Computed values

| compound | space group | case | measured | theory | remark | phonon-limited resistivity at 300 K [μΩ cm] |
|---|---|---|---|---|---|---|
| InCuSb | F-43m | - | - | r2SCAN | doubtful: two programs disagree under PBEsol | 12.6 |
| Ir₂Rh | No. 71 | - | - | r2SCAN | - | 6.5 |
| TiV₂Mo | No. 216 | - | - | PBEsol | doubtful | 32.0 |
| Mg4AuAg2 | R-3m | - | - | PBEsol | - | 6.2 |
| LaGe₂ (lanthanum digermanide) | No. 166 | - | LaGe2 (phase not stated): resistivity = 87 μΩ cm (298 K) | PBEsol | - | 34.5 |
| La₂PtAu | No. 160 | - | - | r2SCAN | - | 37.6 |
| PdCoO₂ delafossite | - | +1.5% uniaxial strain along [0001] | unstrained PdCoO2 (delafossite, R-3m): resistivity = 2.6 μΩ cm (in the basal plane, 300 K, transport) | PBEsol | - | 4.6 |
| ScHfTi₂P₂ | No. 107 | - | - | PBEsol | - | 29.9 |
| Y₃AlN | No. 221 | +1.6% biaxial strain in the (111) plane | - | PBEsol | - | 24.4 |
| ZrTiZn2Si4 | P4mm | - | - | PBEsol | - | 41.7 |
| Sc₂InN | No. 194 | - | - | r2SCAN | - | 21.9 |
| MgAlB₄ | No. 191 | 2 + 2 superlattice | - | PBEsol | doubtful | 4.4 |